DFT results

Q: What does DFT-r2SCAN give for the (112̄0) ε-titanium monoxide surface?
A: The surface energy σ is 1.9 J m-2.

Task: estimate the DFT-r2SCAN result for TaCo₄Ge₄ (C2/m, No. 12) (remark: the magnetic order is undecided).
Answer: highest magnetic moment on any atom 0.59 μB, volume magnetization μ_0M 0.00 T, magnitude of the spin polarisation of the Fermi-level density of states 0.00 % and lowest energy among non-FM spin configurations, referenced to FM -3 meV per magnetic atom

Task: estimate the r2SCAN+U result for SrFe₄O₇ (C2/c, No. 15).
Answer: net spin moment 0.0 μB/atom

Task: estimate the r2SCAN+rVV10 result for YInHfTe5 (P-1).
Answer: mass density 6.25 g/cm3, formation energy ΔE_cp relative to the most competing phases 98 meV/atom and cohesive energy 4.20 eV per atom

Task: estimate the r2SCAN+U+rVV10 result for CuFeRh₂O₅ (P6̄m2, No. 187).
Answer: stabilization energy of the most stable spin configuration found, collinear or not, relative to the trial's own configuration 19.6 meV per magnetic atom, stabilisation energy of non-collinear magnetic order at fixed crystal structure 24.3 meV per magnetic atom, angle between the nearest non-collinear spins 120 °, energy lowering from the most stable collinear to a non-collinear spin structure 19.6 meV per magnetic atom, energy gain of noncoplanar order over the lowest coplanar or collinear state 0.0 meV per magnetic atom and magnetization allowing for noncollinear spins 0.00 T

Task: estimate the DFT-r2SCAN result for palladium aluminate (P1̄, No. 2).
Answer: cell volume per atom 10 A^3/atom

Task: estimate the r2SCAN+rVV10 result for SnBi (Fm3̄m, No. 225).
Answer: cell volume per atom 31 A^3/atom

Q: What does DFT-r2SCAN give for AuIrO₄ (P4₂/m, No. 84) (remark: the magnetic order is undecided)?
A: The highest magnetic moment on any atom is 0.28 μB, the volume magnetization μ_0M is 0.11 T, the magnitude of the spin polarisation of the Fermi-level density of states is 22 % and the lowest energy among non-FM spin configurations, referenced to FM is 3 meV per magnetic atom.

Q: What does DFT-r2SCAN give for titanium dioxide (P4₂/nmc, No. 137)?
A: The mass density is 2.92 g/cm3, the formation energy ΔE_cp relative to the most competing phases is 158 meV/atom and the cohesive energy is 6.62 eV per atom.
In the lab, TiO2 (phase not stated) shows a density of 4.2 g/cm³ (300 K) and a cohesive energy of 6.45 eV per atom (heats of formation).

Q: What does r2SCAN+rVV10 give for IrSF (R-3)?
A: The E_form is -1.0 eV per atom.

Q: What does DFT-r2SCAN give for MnCo₂B₂ (Cmmm, No. 65) (remark: the magnetic order is undecided)?
A: The highest magnetic moment on any atom is 3.75 μB, the volume magnetization μ_0M is 1.53 T, the magnitude of the spin polarisation of the Fermi-level density of states is 11 % and the lowest energy among non-FM spin configurations, referenced to FM is 2 meV per magnetic atom.

Task: estimate the DFT-r2SCAN result for lead bromide (Fm3̄m, No. 225).
Answer: cell volume per atom 33 A^3/atom
Measurements on PbBr2 (Pnma) find a volume of 30.34 Å³/atom (diffraction).